* hexagonal CdCaGeP2 (P63mc): PBEsol (remark: doubtful) shear modulus (Hill average) 17.53 GPa, Young's modulus (Hill average) 47.42 GPa, elastic constant C11 75.97 GPa, elastic constant C12 54.41 GPa, elastic constant C13 35.44 GPa, elastic constant C33 81.91 GPa
* hexagonal Hg3Ba3As2P (P-6): PBE energy of formation -0.65 eV/atom
* InS, sheet: r²SCAN ionization energy 6.61 eV
* trigonal Zr3S5Se (P3m1): PBE+D3(BJ) mean electron mass 0.56 m_e
* trigonal Sn2ZnLi (P-3m1): PBEsol energy of formation -0.11 eV/atom
* CdI2-type FeI2, -1% strain applied along the [11-20] axis: rev-vdW-DF2 net moment 0.00 μB/atom
* anti-NiAs-type NbN, initially NiAs-type: PBE volume 10.9 Å³/atom; vs lab value: volume = 10.55 Å³/atom (diffraction)
* In4PAs3 (P-4m2): PBEsol volume 27.5 Å³/atom
* trigonal Se (P3121), +1.2% shear deformation between [0001] and [11-20]: PBEsol theoretical band gap 0.35 eV; vs lab value: unstrained Se (hexagonal selenium, P3121): band gap = 1.8 eV (quoted experimental value)
* orthorhombic tridymite (SiO2) (C2221), -0.8% strain applied along the [100] axis: PBE lattice constant a 5.002 Å, lattice constant b 8.902 Å, lattice constant c 8.378 Å, density 2.139 g/cm³, mean distance to the nearest neighbour 1.620 Å, shortest distance from O to its first shell of neighbours 1.616 Å; vs lab value: SiO2 (C2221): a = 5.034, b = 8.755, c = 8.212 Å (diffraction, on the paper's own axes); unstrained SiO2 (α-tridymite, C2221): density = 2.26 g/cm³ (natural mineral)
* MnZnO2 (P3m1), +1.5% biaxial strain in the (0001) plane: SevenNet-l3i5 (machine-learned potential) volume 13.4 Å³/atom
* 2H-InAs: HSE06 theoretical smallest direct gap 0.206 eV; vs lab value: InAs (wurtzite, P63mc): band gap = 0.48 eV (nanostructure, 10 K, polarized photocurrent spectroscopy)